monoclinic aluminum orthotantalate (AlTaO$_4$) (C2/c) (under biaxial strain of +0.75% in the (001) plane) was studied in PBEsol (remark: doubtful), where its CBM effective mass equals 2.72 mₑ.
Within revPBE, orthorhombic ScNbSn$_4$ (F222) (under biaxial strain of +2% in the (010) plane) is found to have a near-Fermi-level density of states (DOS, window half-width ≈ 0.2 eV) of 0.520 states/eV per atom, a strain energy of 12.15 meV atom⁻¹ and an average in-plane stress (tensile positive) of 3.835 GPa.
wurtzite aluminium antimonide (optimized starting from the Cmc2_1 phase) was studied in WC, where its energy relative to the rock-salt phase equals -144.4 meV atom⁻¹.
Within MACE-MPA-0 (machine-learned potential), hexagonal AgNi$_3$In$_2$ (P-6m2) is found to have a V/N of 17 Å^3/atom.
trigonal PbSi$_5$C$_6$ (P3m1) was studied in LAK (remark: doubtful: it includes the strain energy of another functional's geometry), where its E$_{form}$ equals 0.2 eV atom⁻¹.
Within SevenNet-0+D3(BJ) (machine-learned potential), Al3As2Sb (P3m1) is found to have a Hill shear modulus of 22.34 GPa, an E$_{Hill}$ of 59.90 GPa, an elastic modulus C$_{11}$ of 96.45 GPa, an elastic modulus C$_{12}$ of 47.74 GPa, an elastic modulus C$_{13}$ of 40.83 GPa and an elastic modulus C$_{33}$ of 111.6 GPa.
rhombohedral EuPbS$_2$ (R-3m) was studied in r2SCAN, where its maximum site-projected spin moment equals 6.531 Bohr magnetons.
Within PBE, hexagonal ordered NiSe$_{0.5}$S$_{0.5}$ (P-6m2) (remark: without LO-TO splitting) is found to have a top zone-centre optical mode of 222 1/cm.
Within PBE+D3, rhombohedral dicesium oxide (Cs$_2$O) (R-3m) (+3% shear deformation between [0001] and [1-100]) (remark: doubtful: it relaxed to a cell whose proportions differ from the given one's by over 8%) is found to have a direction-averaged hole mass m$_h$ (harmonic mean) of 2.041 mₑ, a strain energy of 0.244 meV atom⁻¹ and a τ$_{shear}$ of 0.083 GPa.
spinel MgV2O4 (Fd-3m) was studied in PBE (remark: not the ground state), where its maximum site-projected spin moment equals 1.811 Bohr magnetons and its E − E(Imma) equals -59.31 meV atom⁻¹. Experiment gives it an ordered moment of 0.47 μB (for V, the component along c, at a low temperature, by neutron diffraction, on a single crystal).
Within MACE-MPA-0 (machine-learned potential), monoclinic IrCo$_3$Si$_4$ (Pm) is found to have a B$_0$ of 175 GPa.
Within PBE, Cu2CdHfO4 (P4mm) is found to have a near-Fermi-level density of states (DOS, window half-width ≈ 0.2 eV) of 0.200 states/eV per atom.
Within rSCAN, rhombohedral Ga$_4$Al$_3$Sb$_7$ (R3m) is found to have a direction-averaged hole mass m$_h$ (harmonic mean) of 0.110 mₑ.
Within SevenNet-0+D3(BJ) (machine-learned potential), orthorhombic ScPb$_2$BiO$_6$ (Amm2) (remark: without LO-TO splitting) is found to have a top zone-centre optical mode of 625 1/cm.
wurtzite aluminium nitride (under biaxial strain of -0.75% in the (0001) plane) was studied in LAK, where its V/N equals 10 Å^3/atom. In experiments on unstrained AlN (P63mc), the volume is 10.43 Å³/atom (diffraction).
Within r2SCAN, orthorhombic Cu$_3$VSe$_2$S$_2$ (Cmm2) (under biaxial strain of -2.4% in the (010) plane) is found to have a CBM effective mass of 1.47 mₑ.